CaTaO2N [Pmc21] by HSE06 => lattice constant a 7.773 Å, lattice constant b 5.557 Å, lattice constant c 5.664 Å
hydrophilite (CaCl$_{2}$) by r²SCAN-L => lattice constant a 6.187 Å, lattice constant b 6.465 Å, lattice constant c 4.128 Å [measured: a = 6.24, c = 4.2 Å (on the paper's own axes)]
monoclinic SrSeO$_{4}$ [P2$_{1}$/c, #14] by vdW-DF-cx => lattice constant a 6.865 Å, lattice constant b 7.358 Å, lattice constant c 8.666 Å, cell angle β 127.04 degrees [measured: b = 7.34 Å (single crystal, single-crystal X-ray diffraction, on the paper's own axes)]
orthorhombic Cr$_{3}$C$_{2}$ by r²SCAN+D3 => lattice constant a 5.513 Å, lattice constant b 2.786 Å, lattice constant c 11.445 Å [measured: a = 5.53 Å (oP20, on the paper's own axes)]
NaCl-type CeN by r²SCAN0 => lattice constant a 5.199 Å [measured: a = 5.022 Å (rocksalt)]
diamond (C) by optB86b-vdW => lattice constant a 3.568 Å [measured: a = 3.567 Å (diamond, 300 K)]
tetragonal FeGa$_{3}$ [P4$_{2}$/mnm, #136] by r²SCAN-L => lattice constant a 6.223 Å, lattice constant c 6.544 Å [measured: a = 6.267, c = 6.56 Å (tetragonal, powder XRD)]
SmPd2Al3 [P6/mmm] by r²SCANh => lattice constant a 5.417 Å, lattice constant c 4.186 Å [measured: a = 5.397, c = 4.199 Å (single crystal, 20 K, single-crystal neutron diffraction)]